La₂Se₉U₂ (Pmma) | r²SCAN+rVV10 | cell volume per atom 24.7 Å³ per atom [lab value: volume = 25.22 Å³/atom (100 K, diffraction)]
CuGa₈ (I4/mmm) | DFT-r2SCAN | cell volume per atom 16.7 Å³ per atom
C₁₂H₁₂ClNO₅ (P2₁) | r²SCAN+rVV10 | cell volume per atom 9.6 Å³ per atom
C₇H₃Br₂NO (P1̄) | r²SCAN+rVV10 | cell volume per atom 13.4 Å³ per atom
Cu₃ISe (P1) | r²SCAN+rVV10 | cell volume per atom 20.5 Å³ per atom
CuPtO4 (I41md) | DFT-r2SCAN | cell volume per atom 10.2 Å³ per atom
Aurivillius Bi₂FNbO₅ (Pca2₁) | DFT-r2SCAN | cell volume per atom 13.6 Å³ per atom
SrZn₂ (Imma) | DFT-r2SCAN | cell volume per atom 23.3 Å³ per atom [lab value: volume = 24.28 Å³/atom (diffraction)]
Rb₂Se₄SrZn₂ (C2/m) | r²SCAN+rVV10 | cell volume per atom 28.9 Å³ per atom
Bi₂IrZr₆ (P6̄2m) | DFT-r2SCAN | cell volume per atom 22.6 Å³ per atom
FrI₅K₄ (Immm) | r²SCAN+rVV10 | cell volume per atom 46.6 Å³ per atom
Ca₃Ni₂O₆ (I4/mmm) | r²SCAN+U | cell volume per atom 11.8 Å³ per atom
AsCl₁₂Cs₄In (P4/mmm) | r²SCAN+rVV10 | cell volume per atom 29.5 Å³ per atom
Ce₃CrRb₄S₈ (R3̄m) | r²SCAN+rVV10 | cell volume per atom 27.6 Å³ per atom
Hf₂N₃Sc₂ (C2/m) | DFT-r2SCAN | cell volume per atom 13.2 Å³ per atom
AcAu₃Si (I4mm) | DFT-r2SCAN | cell volume per atom 21.9 Å³ per atom
La2PtIn (Cmcm) | DFT-r2SCAN | cell volume per atom 29.5 Å³ per atom
C12H8Br2CoN4 (P-1) | r²SCAN+rVV10 | cell volume per atom 12.2 Å³ per atom
FeMnV₂ (Fm3̄m) | DFT-r2SCAN | cell volume per atom 13.2 Å³ per atom
AsO₉P₃ (Cc) | DFT-r2SCAN | cell volume per atom 12.8 Å³ per atom
C₁₆H₂₁AlClN (P1̄) | r²SCAN+rVV10 | cell volume per atom 9.4 Å³ per atom
Br₆K₂LiU (Fm3̄m) | r²SCAN+U | cell volume per atom 34.6 Å³ per atom
MoFeNi6 (P4/mmm) | DFT-r2SCAN | cell volume per atom 11.2 Å³ per atom
Ga₂La₅Sn₂ (Cmce) | DFT-r2SCAN | cell volume per atom 32.0 Å³ per atom